MS2 gives Mg$_{3}$CdZn$_{2}$S$_{6}$ (magnesium cadmium zinc sulfide) (P3m1, trigonal) a hole effective mass (harmonic mean over directions) of 0.672 m_e.

MACE-MPA-0 (machine-learned potential) gives SrMn$_{3}$V$_{4}$O$_{12}$ (strontium manganese vanadium oxide) (Im$\bar{3}$, cubic) a lowest q = 0 optical phonon frequency ν$_{opt}$ (minus sign if imaginary) of -269.1 cm-1.

GGA-PBE gives KYCuO$_{3}$ (potassium yttrium copper oxide) (Imm2, orthorhombic) a heat of formation of -1.9 eV atom⁻¹.

HSE06@PBE gives ordered Sn$_{0.5}$Si$_{0.5}$O$_{2}$ (P$\bar{6}$m2, hexagonal) (keeping the GeSiO$_{4}$ lattice) a computed E$_{g}$ of 6.0 eV.

GGA-PBEsol predicts that the Co-Ni-Al compound CoNi$_{4}$Al$_{5}$ (P4/mmm, tetragonal) ([100] axis strained by +1%, remaining dimensions unchanged) has an average distance from each atom to its closest neighbor of 2.478 angstrom, a shortest Al–neighbor distance in the first coordination shell of 2.467 angstrom and a maximum first-shell Al–neighbour separation r$_{max}$ of 2.487 angstrom.

DFT-LDA gives the Cu-Ni-Ag-Al compound CuNi$_{2}$AgAl$_{4}$ (P4/mmm, tetragonal) a volumetric mass density of 6.511 g/cm^3, an average distance from each atom to its closest neighbor of 2.522 angstrom, an a-axis lattice constant of 4.141 angstrom, a lattice constant c of 5.900 angstrom and a mean Cu-site bond distance (CN = 8) of 2.501 angstrom.

PET-OMat-S (machine-learned potential) predicts that Mg5S4Se (Cm) has a heat of formation of -1.4 eV atom⁻¹.

PBE+D3(BJ) predicts that an atomically thin sheet of ordered GaTe0.25Se0.25S0.5 (remark: doubtful) has an IP of 5.3 eV.

SevenNet-l3i5 (machine-learned potential) predicts that CuZnO$_{2}$ (copper zinc oxide) (P3m1, trigonal) has a bulk modulus B$_{0}$ of 110 GPa.

GGA-PBEsol gives Sr$_{2}$HfTiO$_{6}$ (strontium hafnium titanium oxide) (Fm$\bar{3}$m, cubic) (biaxial ε$_{∥}$ = +1%, (001) plane) a volumetric mass density of 6.375 g/cm^3, an average distance from each atom to its closest neighbor of 2.138 angstrom, a shortest Sr–neighbor distance in the first coordination shell of 2.834 angstrom, a maximum first-shell Sr–neighbour separation r$_{max}$ of 2.855 angstrom and an out-of-plane strain normal to (001) of -0.501 %.

PBE+D4 gives BaCuGaP$_{2}$ (barium copper gallium phosphide) (I$\bar{4}$m2, tetragonal) (shear strain of +1.12% between the [100] and [001] directions) a computed E$_{g}$ of 0.0 eV.

vdW-DF-C09 gives PdSe$_{2}$ (palladium selenide) (P6$_{3}$/mmc, hexagonal) a density of electronic states g(E) within roughly 0.2 eV on either side of the Fermi level of 0.596 states/eV per atom and a relative total energy (Pbca phase taken as zero) of 222.1 meV/atom.

DFT-LDA gives FeSi (P63/mmc) (started as wurtzite) (remark: doubtful) a heat of formation of 0.1 eV atom⁻¹. In experiments on FeSi (P213), the formation enthalpy is -80.3 kJ/mol (298 K).

GGA-PBEsol gives KCd$_{4}$P$_{3}$ (potassium cadmium phosphide) (R$\bar{3}$m, rhombohedral) (biaxial ε$_{∥}$ = +3%, (0001) plane) a strain energy of 13.62 meV/atom and an avg. in-plane stress (+ = tension) of 2.952 GPa.

GW (G0W0@PBE) gives ScIn$_{2}$GaN$_{4}$ (scandium indium gallium nitride) (Cm, monoclinic) (biaxial ε$_{∥}$ = -1.5%, (001) plane) a computed minimum direct band gap of 1.716 eV.

Stillinger-Weber (force field) predicts that wurtzite ZnSe (initially wurtzite) has an atomic volume of 23 Å^3/atom. As measured, it has a volume of 22.39 Å³/atom (diffraction).

GLLB-SC predicts that SnGe$_{3}$Se$_{2}$S$_{2}$ (Pm, monoclinic) (+3% biaxial strain in (001), no Poisson relaxation) has a hole effective mass (harmonic mean over directions) of 0.670 m_e.

r2SCAN+rVV10 predicts that SnPtS4 (P-3m1) has a Voigt–Reuss–Hill shear modulus of 27.23 GPa, an E$_{Hill}$ of 67.38 GPa, a single-crystal elastic constant C11 of 169.5 GPa, a single-crystal elastic constant C12 of 47.23 GPa and a single-crystal elastic constant C13 of 18.05 GPa.

GGA-PBE gives NaTl-type LiZn (Fd$\bar{3}$m, cubic) a density of electronic states g(E) within roughly 0.2 eV on either side of the Fermi level of 0.316 states/eV per atom and a Fermi velocity averaged over the Fermi surface of 9.941 10⁵ m/s.

GGA-PBEsol gives ordered InP$_{0.6}$As$_{0.4}$ (I$\bar{4}$m2, tetragonal) a lowest q = 0 optical phonon frequency ν$_{opt}$ (minus sign if imaginary) of 44.08 cm-1.

r2SCAN+D3(BJ)-ATM predicts that ordered Sc$_{0.875}$In$_{0.125}$N (C2/m, monoclinic) (biaxial ε$_{∥}$ = +0.5%, (010) plane) has an atomic volume of 12 Å^3/atom.

HSE06+D3(BJ) predicts that AlIn$_{3}$PAs$_{3}$ (Pm, monoclinic) (P = 3 GPa) has a computed minimum direct band gap of 1.283 eV.

RPBE predicts that AlB2-type CrB$_{2}$ (P6/mmm, hexagonal) has a density of electronic states g(E) within roughly 0.2 eV on either side of the Fermi level of 0.643 states/eV per atom, a Fermi velocity averaged over the Fermi surface of 3.064 10⁵ m/s, a spin polarisation of the electronic states near the Fermi level of 52.69 % and a maximum atom-resolved spin moment of 1.723 μ_B. Measurements on it find an ordered moment of 0.5 μB (hexagonal C32 (AlB2-type), single crystal, for Cr, neutron scattering).

GGA-PBE gives V$_{4}$InC$_{3}$ (vanadium indium carbide) (P6$_{3}$/mmc, hexagonal) (biaxial ε$_{∥}$ = +1.5%, (0001) plane) an atomic volume of 11 Å^3/atom.

PET-MAD-S 1.6 (machine-learned potential) gives CaF2-type CoSi$_{2}$ a Voigt–Reuss–Hill shear modulus of 62.06 GPa, an E$_{Hill}$ of 165.4 GPa, a single-crystal elastic constant C11 of 219.8 GPa, a single-crystal elastic constant C12 of 137.4 GPa and a single-crystal elastic constant C44 of 81.68 GPa. As measured, it has a Young's modulus of 160 GPa, a C11 of 225 GPa (single crystal, 298 K, ultrasonic), a C12 of 138 GPa (single crystal, 298 K, ultrasonic) and a C44 of 84 GPa (single crystal, 298 K, ultrasonic).

r2SCAN meta-GGA predicts that Li2ZnSnS4 (I-4) has a hole effective mass (harmonic mean over directions) of 0.593 m_e.

GGA-PBEsol gives the Sc-Ta-Mn compound ScTaMn$_{4}$ (P$\bar{6}$m2, hexagonal) (biaxial ε$_{∥}$ = +2.4%, (0001) plane) a density of electronic states g(E) within roughly 0.4 eV on either side of the Fermi level of 1.337 states/eV per atom, a strain energy of 14.97 meV/atom and an avg. in-plane stress (+ = tension) of 7.596 GPa.

r2SCAN meta-GGA gives a sheet of WSe$_{2}$ (tungsten selenide) an IP of 5.3 eV.

GGA-PBE predicts that CoCuC2 (Amm2) (at 4.5 GPa) (remark: doubtful: the run may have ended in a false, metastable or unconverged electronic or spin state) has an atomic volume of 8 Å^3/atom.

WC predicts that NbMoSe4 (P-6m2) (-3.6% biaxial strain in the (0001) plane, other dimensions held) has a density of electronic states g(E) within roughly 0.2 eV on either side of the Fermi level of 0.528 states/eV per atom.

PET-OMAD-S (machine-learned potential) gives Cs2HfI6 (Fm-3m) (+1% biaxial strain in the (110) plane) an atomic volume of 43 Å^3/atom. Experimentally, unstrained Cs2HfI6 (Fm-3m) has a volume of 43.46 Å³/atom (diffraction).

GGA-PBE gives wurtzite ZnS (P63mc) (remark: without LO-TO splitting) a top zone-centre optical mode of 321 cm-1. When ZnS (F-43m) is measured, the highest zone-centre phonon is 276.9 cm⁻¹ (inelastic neutron scattering at room temperature).